stannite Cu2CdSnSe4 (space group I-42m) was studied in LAK, where its volume equals 26.0 Å³/atom. Experiment gives it a volume of 24.26 Å³/atom (diffraction). B2 cesium bromide was studied in HSE06+D3, where its volume equals 37.9 Å³/atom. GaZr₂ (space group No. 140) was studied in SCAN, where its volume equals 20.2 Å³/atom. As measured, GaZr2 (I4/mcm) has a volume of 20.39 Å³/atom (diffraction). pyrite-type silicon diarsenide (space group No. 205) was studied in B3LYP, where its volume equals 19.4 Å³/atom. In experiments on it, the volume is 18.21 Å³/atom (diffraction).